First-principles data

When the (2-1-16) surface plane of dolomite-type MgSn(BO3)2 is calculated with DFT-r2SCAN, the specific surface energy is 1.27 J m⁻².
We ran DFT-r2SCAN on the (1 0 0) surface plane of HfGe8Si3Se24 (P1) (slab: large) and found that its energy of adsorption of CO (r²SCAN meta-GGA) is -0.88 eV.
We ran r²SCAN+rVV10 on the (1 1 0) surface plane of ordered In0.5Ga0.5As (Pmn2_1) and found that its ionization energy is 5.12 eV.
We ran DFT-HSE06 on Nb4O9(O2) (P1) and found that its calculated minimum direct energy gap is 3.98 eV and its calculated Eg^SOC is 3.76 eV.
When interstitial O in La2NiO4 (P42/ncm) is calculated with r²SCAN+U, the O–host binding energy for a single guest atom is -0.10 eV, the ΔV on adding one O atom is -2.2 Å^3, the change in total magnetic moment of the cell on adding one O atom is 2 μ_B and the magnitude of ΔV on incorporation of one O atom is 2.2 Å^3.
When CsLa4As2Te3 (R-3m) is calculated with DFT-r2SCAN, the γ (most stable face and termination) is 0.36 J m⁻².
We ran DFT-r2SCAN on Mg4(SO4)3(SeO4) (P-4m2) and found that its E_f is -1.91 eV atom⁻¹.
We ran an optimally tuned hybrid with spin-orbit coupling on chalcopyrite CuAlS2 (I-42d) and found that its calculated E_gap is 3.56 eV. In experiments on it, the band gap is 3.5 eV (chalcopyrite, direct).
We ran DFT-r2SCAN on PdAg3 (Pmm2) and found that its net spin moment is 0.00 Bohr magnetons per atom.
When Sc2Rh3Pb2 (P4/mmm) is calculated with DFT-r2SCAN, the net spin moment is 0.00 Bohr magnetons per atom.
When MnGa3Nb11WO36 (P1) is calculated with DFT-r2SCAN, the theoretical density is 5.53 g/cm^3, the formation energy ΔEcp relative to the most competing phases is 75 meV/atom and the E_coh is 6.34 eV atom⁻¹.
When the (1 0 -1) surface plane of Cs3InO3 (P-1) is calculated with DFT-r2SCAN (remark: on (10−1), next to Cs and O), the EFS(H2 dissociation, adjacent fragments, r²SCAN) is -0.49 eV.
When YThAsTe2 (P2_1/m) is calculated with r²SCAN+rVV10, the E_f is -1.50 eV atom⁻¹.
When Ru7RhPt2 (R3m) is calculated with DFT-r2SCAN, the E_f is -0.01 eV atom⁻¹.
We ran DFT-r2SCAN on PrCuGeH (P-3m1) and found that its average volume per atom is 16.3 A^3/atom.
When YAl3Se6 (P-31c) is calculated with r²SCAN+U ΔSCF, scaled to measurement, the energy of the first 4f→5d absorption band of Ce³⁺ is 2.86 eV and the Ce³⁺ 5d–4f emission energy is 2.73 eV.
When DyGaO3 (Ia-3) is calculated with DFT-r2SCAN, the average volume per atom is 12.2 A^3/atom.
When the (1 0 0) surface plane of SrCoGe3 (I4mm) is calculated with DFT-r2SCAN (remark: on (100), next to Co), the dissociation barrier of adsorbed H2 (r2SCAN) is 0.05 eV, the transition-state energy ETS for dissociative adsorption of H2 (r²SCAN) is -0.53 eV and the EFS(H2 dissociation, adjacent fragments, r²SCAN) is -0.58 eV.
When Na2Sr7O8 (P-3m1) is calculated with r²SCAN+rVV10, the E_f is -2.74 eV atom⁻¹.
When NaCaYMgCo3Si3 (P4/nmm) is calculated with r²SCAN+rVV10, the modulus of elasticity in shear is 38 GPa and the modulus of elasticity in tension is 89 GPa.
When Cu2Ga2Te3Se (C2) is calculated with r²SCAN+rVV10, the net spin moment is 0.00 Bohr magnetons per atom.
When BiSe (I4/mmm) is calculated with vdW-DF3-opt2, the average volume per atom is 30.1 A^3/atom. Experimentally, BiSe (Fm-3m) has a volume of 26.87 Å³/atom (diffraction).
When the (2 2 1) surface plane of Li2MgNi (F-43m) (NSP calculation) is calculated with DFT-r2SCAN, the specific surface energy is 0.91 J m⁻².
When Y3TaO7 (C222_1) is calculated with DFT-HSE06, the average volume per atom is 13.3 A^3/atom. When it is measured, the volume is 13.17 Å³/atom (diffraction).